Simulation summary

1. Hf₆FeSe₂ in P31m, neutral vacant selenium site, periodic cell with 27 atoms: r2SCAN mean outward shift of the defect site's first shell of neighbours 0.006 Å, largest shift of a host atom 0.089 Å
2. Mo₃S₂SeTe₃ in Cm, vanadium at the molybdenum position (next to 1 S, 2 Se and 3 Te), 1 out of 15: LDA (remark: doubtful: it includes the strain energy of another functional's geometry) substitution energy -0.3 eV
3. HgSiO3 in R-3c: PBEsol onset of strong absorption (10 per μm) 3.225 eV, reflectance at 589 nm 17.86 %, refractive index at 589 nm 2.464, extinction coefficient at 589 nm 0.011, refractive index at 193 nm 2.451, extinction coefficient at 193 nm 0.889
4. Ba₂Nb₅O₉ in P4/mmm, hafnium at the barium position, 1 out of 4: HSE06 density of states within about 0.4 eV of the Fermi level 0.166 states/eV per atom
5. SrLaTeSe in R3m, (11-20) face, 6.6-Å-thick slab: PET-OMat-S (machine-learned potential) surface energy 0.7 J/m²
6. MgHgZnS3 in Imm2, (010) surface, 8.0 Å film: PBEsol+D3(BJ)+U computed smallest direct gap 1.581 eV
7. TaSn2SSe5 in Cm, neutral Li interstitial, 27-atom cell, from the pure elements: r²SCAN+D3(BJ) defect formation energy -2.0 eV
8. CdPbAsP in Cc: r2SCAN volume 28 Å³ per atom
9. Pd₄Ag₅ in I4/mmm, (001) face, 4.0-Å-thick slab: r2SCAN (remark: doubtful) density of states within about 0.2 eV of the Fermi level 0.522 states/eV per atom
10. Mg3Y3IrAgCu in P3, neutral Cu-on-Mg antisite, 27-atom cell, from the pure elements: r²SCAN+SOC (remark: doubtful: it includes the strain energy of another functional's geometry) defect formation energy 0.4 eV
11. Zr2Ni4ZnAl in P-3m1, (10-10) surface, 10.5 Å film: r2SCAN work function 3.7 eV
12. two-layer pseudowollastonite (CaSiO₃), copper at the calcium position (site 2 of 2), 1 out of 6: r2SCAN computed widest gap near the Fermi level 3.141 eV, computed gap between filled and empty levels 1.834 eV
13. K4Ta3NbO12 in Im-3m, neutral O vacancy (next to 1 Nb and 1 Ta), 40-atom cell: r2SCAN (remark: doubtful: the moment doesn't fit the electron count, so bands are partly filled on this k-mesh) computed widest gap near the Fermi level 1.532 eV, computed gap between filled and empty levels 0.000 eV
14. PbHfO₃ in C2/m, (110) face, 14.9-Å-thick slab: r2SCAN ionization potential 5.1 eV
15. PtNi₅Se₈ in I-4m2, neutral vacant nickel site (4-fold site), 28-atom simulation cell, with respect to the elemental phases: PBEsol defect formation energy 0.8 eV
16. La₂Sc₂N₂O₃ in Cm: HSE06 energy of formation -2.6 eV per atom
17. AgCrP2S6 in P2/c, sheet, 1 layer: r2SCAN (remark: not the ground state) mean electron mass 1.26 electron masses
18. Ti₄CrCN₄ in C2/m, neutral vacant nitrogen site (next to 2 Cr and 4 Ti), periodic cell with 30 atoms: PBEsol+DMFT (remark: not the ground state) largest lasting moment of a d shell in the paramagnet 1.878 μB, largest instantaneous moment of a d shell 2.417 μB
19. ZnMoO₄ in P2/c, tantalum at the molybdenum position, 1 out of 4: LAK net spin moment of the cell 0.995 μB, largest spin moment on one atom 0.138 μB
20. AlGa3O4 in C2: LDA (remark: doubtful: it includes the strain energy of another functional's geometry) energy of formation -2.0 eV per atom
21. Cs₆K₄CuAgSb₄ in P2/m: HSE06 mean distance from Ag to its 2 nearest neighbours 2.691 Å, mean distance from Cu to its 2 nearest neighbours 2.536 Å
22. VRh3 in Pm-3m, Si substituting for V, 1 in 8: PET-OMAD-S (machine-learned potential) substitution energy -0.5 eV
23. ordered In₀.₅Al₀.₅As₀.₅Sb₀.₅ in Pmn2₁, (100) face, 6.5-Å-thick slab: LDA electron affinity 4.6 eV
24. In7GaSe5S3 in P3m1: PET-OMAD-S+D3(BJ) (machine-learned potential) energy of formation -0.5 eV per atom
25. FeCo4Ni3B4 in Amm2, Ru substituting for Co (next to 4 B, 2 Co and 9 Ni), 1 in 12: HSE06 (remark: doubtful: it includes the strain energy of another functional's geometry) substitution energy 0.2 eV
26. hcp Ba, (0001) face, 10.7-Å-thick slab: PBEsol computed band gap 0.0 eV [measured: bulk Ba (Im-3m): band gap = 0 eV (a metal, no gap)]
27. MoN in P3m1, Pb substituting for Mo, 1 in 18: r²SCAN+SOC substitution energy 4.7 eV
28. Mg3CdZn4S8 in Cm, neutral S vacancy (site 8 of 8), 32-atom cell: HSE06 computed widest gap near the Fermi level 2.454 eV, computed gap between filled and empty levels 2.454 eV
29. Ti₃Nb₃Ir₂ in R32, neutral niobium on the iridium site, 32-atom simulation cell, with respect to the elemental phases: PBEsol defect formation energy 2.7 eV
30. RuCu8Al3 in P3m1, neutral Cu vacancy (site 6 of 8), 36-atom cell: PBEsol density of states within about 0.4 eV of the Fermi level 0.390 states/eV per atom
31. ScRhGe in Pnma, hafnium at the scandium position, 1 out of 8: r²SCAN+SOC density of states within about 0.4 eV of the Fermi level 0.438 states/eV per atom
32. Na₂CdSnS₄ in I-4, strontium at the sodium position (site 2 of 2), 1 out of 8: HSE06 (remark: doubtful: it includes the strain energy of another functional's geometry) substitution energy -0.3 eV